{"formula": "Rh4NiPdZn6", "sg": "No. 139", "xc": "DFT-LDA", "density of states within about 0.4 eV of the Fermi level [states/eV per atom]": 0.612}
{"formula": "YRh4Si6", "sg": "No. 121", "xc": "rev-vdW-DF2", "density of states within about 0.4 eV of the Fermi level [states/eV per atom]": 0.315}
{"formula": "W5Si3", "sg": "I4/mcm", "xc": "MS-B86bl", "density of states within about 0.4 eV of the Fermi level [states/eV per atom]": 0.560}
{"formula": "FePt3", "sg": "P4/mmm", "experiment": "FePt3 (Pm-3m): ordered moment 3.3 μB (for Fe, neutron diffraction)", "xc": "r2SCAN meta-GGA", "density of states within about 0.4 eV of the Fermi level [states/eV per atom]": 0.706, "largest spin moment on one atom [μB]": 3.610, "orbital moment of the most magnetic element [μB]": 0.039}